First-principles data

* CuAu-ordered AgInSe2 in P-4m2: PBEsol volume 27.3 Å³ per atom; vs observed: AgInSe2 (I-42d): volume 27.00 Å³/atom (diffraction)
* orthorhombic Cd2InN in Cmcm: PBE volume 20.8 Å³ per atom
* monoclinic GeHf5N8 in Pm: PET-MAD-S 1.6 (machine-learned potential) volume 15.2 Å³ per atom
* rhombohedral SnGeSb2Se5 in R3m: LDA volume 25.2 Å³ per atom
* trigonal TiNbAlC in P-3m1: r²SCAN volume 14.2 Å³ per atom
* hexagonal ZrCo6Ge6 in P6/mmm: PBE volume 13.3 Å³ per atom; vs observed: volume 13.32 Å³/atom (diffraction)
* orthorhombic TiGe3O8 in Immm: PET-OMAD-S (machine-learned potential) volume 9.7 Å³ per atom
* trigonal GaBP2 in P3m1: vdW-DF-C09 volume 16.0 Å³ per atom
* hexagonal carbon dioxide in P6_422: PET-OMat-S (machine-learned potential) volume 8.3 Å³ per atom; vs observed: CO2 (Pa-3): volume 14.82 Å³/atom (150 K, diffraction)
* hexagonal molybdenum phosphide in P-6m2, under 4.5 GPa: PBE volume 14.2 Å³ per atom; vs observed: MoP (P-6m2) at ambient pressure: volume 14.35 Å³/atom (diffraction)
* monoclinic Pd3Ni in C2/c: LDA volume 13.3 Å³ per atom
* WNb2ReS8 in Pmm2, -2% biaxial strain in the (001) plane: r²SCAN+D3(BJ) volume 17.8 Å³ per atom